Computed values

r2SCAN+rVV10 gives BiCuSb14Te24 (space group Cm) a bulk modulus of 32 GPa.

r2SCAN predicts that the (101̄1) surface of Ga₃CoLu₂ (space group P3̄m1) (remark: perhaps lowered by a distortion) has a surface energy of 1.26 J/m².

r2SCAN predicts that a V(Ag)× center in HgAg₂SiSe₃S (space group Cm) has a change of the net moment by a vacancy of 0.00 μB.

r2SCAN gives Hf₃Ba₂O₈ (space group C2/m) a depth of the self-trapped electron's level of 1.44 eV and an electron self-trapping energy of 0.40 eV.

HSE06+D3 gives Cd4Se3S (space group Pmn21) a calculated band gap of 1.78 eV.

r2SCAN+D4 gives YSb₂₄As₇S₄₈ (space group Cm) (spin-restricted) a volume of 24.4 Å³ per atom.

r2SCAN predicts that Ga₃NiMg₃ (space group C2/m) has a volume of 17.8 Å³ per atom.

r2SCANh predicts that CaF2-type Al₂Pt has a density of 8.08 g/cm³ and an energy above competing phases of -10 meV/atom. Experiment gives Al2Pt (Fm-3m) a density of 7.963 g/cm³ (X-ray).

r2SCAN+U predicts that Nb₈RhCo₇La₈Ca₈O₄₈ (space group P1) has a volume of 12.5 Å³ per atom.

HSE06 predicts that Bi7Ge8TaTe20 (space group Cm) has a calculated band gap of 0.44 eV.

r2SCAN gives Pt₅Ra (space group P6/mmm) a bulk modulus of 158 GPa.

r2SCAN predicts that In₂Pd₄La (space group I4/mmm) has a bulk modulus of 117 GPa.

r2SCAN+rVV10 gives ordered Mg₀.₄Cd₀.₆Se (space group I4̄m2) a binding energy of a hydrogen-like donor of 33.0 meV, an orbital radius of a hydrogen-like donor of 26.2 Å and a static permittivity that screens a point charge of 8.3.

r2SCAN gives Ga₂CdS₄ (space group C2/m) a bulk modulus of 29 GPa.

r2SCAN gives OsMn (space group Pmma) (transition: Néel) an energy of disordered spins above the order of 185 meV per spin, a share of their size that disordered spins keep of 97 % and a change of pressure as the spins disorder of 0.6 GPa.

HSE06 gives cubic La₂O₃ a calculated band gap of 4.95 eV. In experiments on La2O3 (C-form, Ia-3), the optical gap is 5.6 eV (film, onset of strong absorption, UV absorption edge).

r2SCAN predicts that the (001) surface of Nb₂HfC₃ (space group Immm) has a surface energy of 1.69 J/m².

r2SCAN gives BaHf(PO4)2 (space group C2/m) a volume of 14.9 Å³ per atom.

DD-r2SCANH with spin-orbit coupling gives AlYN₂ (space group Pna2₁) an excess of the least direct gap over the band gap by DD-r2SCANH of 0.08 eV.

r2SCAN+rVV10 gives the (101) surface of Ga₂ZnS₄ (space group P4̄2m) (remark: may be polar) a surface energy of 0.90 J/m².

r2SCAN gives Nb₄Ti₃Ba₈O₂₄ (space group P3m1) a density of 6.03 g/cm³, an energy above competing phases of 20 meV/atom and a cohesive energy of 6.45 eV/atom.

r2SCAN predicts that the (001) surface of AgCu₃ (space group P4/nmm) has a work function of 4.34 eV.

the study of a defect (r2SCAN, against HSE06's band edges, with one trapped carrier's self-interaction removed) gives a Hᵢ center in 3R beta-CuSCN (space group R3m) a defect's formation energy in mid-gap, under the growth that favours it of 0.80 eV.

HSE06 predicts that Sn₂BaO₅ (space group Cmce) has a complexity factor of the electrons in HSE06 of 1, an electron mass in HSE06, in the lightest direction of 0.28 mₑ, an electron mass in HSE06, in the heaviest direction of 0.37 mₑ, a least vertical distance from the electrons' band to the next, near its edge, in HSE06 of 0.75 eV, an assured complexity factor of the electrons in HSE06 of 1 and an assured density-of-states mass of the electrons in HSE06 of 0.30 mₑ.

r2SCAN predicts that MnCo3B4 (space group Pm) has a net moment of 0.28 μB per atom. Experiment gives Co0.75Mn0.25B (alloy, Pnma) a saturation moment per atom of 0.2646 μB (VSM).

r2SCAN gives the (10-10) surface of LaMg3Sb3 (space group P63/mmc) (remark: on (10−10), O next to Mg, H to Sb) a barrier to splitting gaseous H2O in r2SCAN of 0.02 eV, a barrier to splitting adsorbed H2O in r2SCAN of 1.20 eV, a transition-state energy for splitting H2O in r2SCAN of 0.016 eV and an energy of H2O's fragments side by side in r2SCAN of -0.34 eV.

r2SCAN+rVV10 predicts that La₃Si₂O (space group Cmmm) has a density of 5.87 g/cm³, an energy above competing phases of 146 meV/atom, a cohesive energy of 5.66 eV/atom and a states at Fermi level of 0.58 per eV per atom.

r2SCAN gives U₄ScN₅ (space group I4/mmm) a density of 12.59 g/cm³, an energy above competing phases of 40 meV/atom, a cohesive energy of 6.59 eV/atom and a states at Fermi level of 0.58 per eV per atom.

r2SCAN predicts that AlNi₆V (space group P6₃/mmc) has a net moment of 0.00 μB per atom.

r2SCAN predicts that Nb₂CP MAX phase (spin-restricted) has an energy of formation of -0.89 eV per atom.

r2SCAN gives RhSnTe (space group Pbca) a net moment of 0.00 μB per atom.

r2SCAN predicts that HfCuGeAs (space group P4/nmm) has an energy of formation of -0.56 eV per atom.